CrB-type vanadium monoboride (Cmcm, #63); DFT (PBEsol); a-axis lattice constant: 3.014 Å; b: 7.971 Å; unit-cell parameter c: 2.947 Å; density ρ: 5.792 g/cm^3; mean nearest-neighbour (NN) spacing: 1.998 Å [measured: a = 3.059, b = 8.046, c = 2.971 Å (polycrystal, X-ray diffraction, on the paper's own axes), density 5.44 g/cm³ (CrB type, pycnometry)]
MgZrRuRh (F-43m); DFT (PBEsol); bulk elastic modulus: 167 GPa
Cd3SnSe4 (I-42m), -2% uniaxial strain along [100]; r2SCAN+D3(BJ); cell volume per atom: 30.6 Å3/atom
MgPb3Sn2Se6 (P3m1, #156); hybrid DFT (HSE06); theoretical minimum direct band gap: 0.391 eV
cubic Laves phase TiCr2, uniaxial strain ε = +0.5% along [111]; DFT (PBEsol); cell volume per atom: 13.0 Å3/atom [measured: unstrained TiCr2 (P63/mmc): volume 14.05 Å³/atom (diffraction)]
Ag2AlBTe4 (I-4, #82); DFT (PBEsol) (remark: doubtful); average high-frequency dielectric constant: 10.50; direction-averaged n(0): 3.240
Y3InO (Pm-3m); MACE-MPA-0 (machine-learned potential); bulk elastic modulus: 71 GPa
ScZrAu6 (P4/mmm), on the lattice of ScZrRh6; hybrid DFT (HSE06); density of states within about 0.2 eV of the Fermi energy: 0.605 states/eV per atom
ZrRu3C (Pm-3m, #221); DFT (PBEsol); density of states within about 0.2 eV of the Fermi energy: 0.293 states/eV per atom; intraband plasma frequency ωp (isotropic average): 4.285 eV; directionally averaged resistivity–mean free path product: 15.68 10⁻¹⁶ Ω m²
Ta2Nb2Pt (Cm), +1.2% uniaxial strain along [010]; DFT (PBEsol); theoretical band-gap energy: 0.00 eV
Cu2CdGeTeSSe2 (Cm, #8); DFT (r2SCAN); cell volume per atom: 23.5 Å3/atom
AgCu (Pm-3m, #221); EAM (force field); elastic tensor component C11: 106.0 GPa; elastic tensor component C12: 117.2 GPa; elastic tensor component C44: 62.44 GPa